## rhombohedral KInCl3 [R3]
HSE results
ΔEf: -1.53 eV/atom

## triclinic C14H14N4O4 [P-1], at a pressure of 0.5 GPa
r2SCAN+D3(BJ) results
cell volume per atom: 8.8 Å³ per atom
experiment: C14H14N4O4 (P-1) at ambient pressure: volume = 9.93 Å³/atom (298 K, diffraction)

## orthorhombic Ti2TaAl3 [Cmmm], uniaxial [100] strain of -2.4%
PBEsol+DMFT results
maximum dynamically screened moment of a d shell in the paramagnetic state: 0.218 Bohr magnetons
max. instantaneous d moment: 1.632 Bohr magnetons
QP mass enhancement: 1.165

## tetragonal V2WAl [P4_2/mmc]
LAK results
N(E) within ~0.2 eV of EF: 1.032 states/eV per atom

## Ac2CrAlO6 [P4/mmm]
CHGNet 0.3.0 (machine-learned potential) results
remark: not the ground state
elastic stiffness constant C44: 76.69 GPa
ν_VRH: 0.321
longitudinal wave speed cL in a polycrystal: 5.650 km s⁻¹
polycrystalline transverse sound velocity: 2.900 km s⁻¹
Debye temperature from elastic constants: 420.0 K

## tetragonal ordered AlSb0.5P0.5 [I-42d], at a pressure of 2 GPa
TASK results
median energy of optical transitions: 5.507 eV

## orthorhombic Cd3STe2 [Imm2]
PET-OMAD-S (machine-learned potential) results
ΔEf: -0.44 eV/atom

## orthorhombic lead sulfide [Cmcm], at a pressure of 2 GPa
rev-vdW-DF2 results
remark: doubtful
CBM effective mass: 0.15 m_e
experiment: PbS (Fm-3m) at ambient pressure: electron mass = 0.1 m_e

## monoclinic HfTaNbWSi2 [Cm]
HSE results
N(E) within ~0.4 eV of EF: 0.468 states/eV per atom

## Al2BAs3 [Imm2]
HSE results
theoretical minimum direct band gap: 1.750 eV

## monoclinic Sc3SbSe2Te4 [Pm]
r2SCAN+D3(BJ) results
CBM effective mass: 0.72 m_e

## trigonal HfVSnS6 [P3m1], spin-restricted
rev-vdW-DF2 results
cell length a: 3.523 Å
lattice parameter c: 17.30 Å
D_calc: 4.828 g/cm³
mean NN distance: 2.501 Å

## tetragonal Sc3O4Br [P4/mmm]
WC results
theoretical minimum direct band gap: 1.841 eV

## monoclinic Al2Te2S3 [C2/m]
rev-vdW-DF2 results
ΔEf: -0.61 eV/atom

## tetragonal VWFe [P4/nmm]
GGA-PBEsol results
net spin moment: 0.54 μB per atom

## hexagonal InB5N4P2 [P-6m2]
MS-B86bl results
remark: doubtful: it includes the strain energy of another functional's geometry
ΔEf: 0.72 eV/atom

## NiSbO2 [C2221], no spin
r²SCAN results
cell length a: 5.168 Å
b-axis lattice constant: 8.362 Å
lattice parameter c: 4.911 Å
D_calc: 6.649 g/cm³
mean NN distance: 1.992 Å

## monoclinic Sn2ZnO3 [P2_1/m]
LAK results
direction-averaged hole mass mh (harmonic mean): 0.749 m_e

## Ru2AgCu3 [Amm2], -1.5% uniaxial strain along [001]
rMS-RPBEl results
N(E) within ~0.2 eV of EF: 1.120 states/eV per atom

## cubic AuCu7 [Fm-3m]
MACE-MPA-0 (machine-learned potential) results
lowest q = 0 optical phonon frequency ν_opt (minus sign if imaginary): 77.88 cm⁻¹

## InAl2P3 [C2/m], at 1.5 GPa
GGA-PBEsol results
cell volume per atom: 21.9 Å³ per atom

## trigonal HfTaSnTe6 [P3m1], uniaxial [1-100] strain of +3%
rev-vdW-DF2 results
N(E) within ~0.2 eV of EF: 0.586 states/eV per atom
energy relative to the unstrained structure: 4.286 meV/atom
uniaxial stress σ (positive in tension): 1.643 GPa

## MnRhNiGa [Pmmm]
GGA-PBEsol results
lowest q = 0 optical phonon frequency ν_opt (minus sign if imaginary): 138.3 cm⁻¹

## cubic CdCu3O4 [Pm-3n]
SevenNet-l3i5 (machine-learned potential) results
remark: without LO-TO splitting
highest Γ-point phonon frequency: 471 cm⁻¹

## orthorhombic TiHf2VO8 [C222]
DFT-LDA results
net spin moment: 0.08 μB per atom

## triclinic Au2ZnSiSeTe3 [P1]
vdW-DF-cx results
remark: doubtful: it includes the strain energy of another functional's geometry
ΔEf: 0.10 eV/atom

## fcc silver, +0.75% isotropic strain within the (110) plane
MS-B86bl results
N(E) within ~0.2 eV of EF: 0.265 states/eV per atom
avg. Fermi velocity vF: 14.27 10⁵ m/s
energy relative to the unstrained structure: 0.790 meV/atom
average of the two in-plane principal stresses (tension taken as positive): 1.164 GPa

## rhombohedral ScCuSO [R3m]
GGA-PBEsol results
elastic stiffness constant C33: 313.4 GPa
elastic stiffness constant C44: 2.52 GPa
ν_VRH: 0.403

## Sc4ZrNi5 [P4/mmm], +3% shear strain between [001] and [100]
MS-B86bl results
N(E) within ~0.2 eV of EF: 0.775 states/eV per atom

## rhombohedral Al2PbZrO6 [R3], R3-ordered, unlike-pair fraction 54%
HSE results
theoretical band-gap energy: 4.09 eV

## monoclinic Ru4PtNi [Cm], Cm-ordered, unlike-pair fraction 38%
r²SCAN results
ΔEf: 0.10 eV/atom

## monoclinic C5H10F6N2O4Se2 [P2_1/c]
HSE06+D3(BJ) results
theoretical band-gap energy: 5.49 eV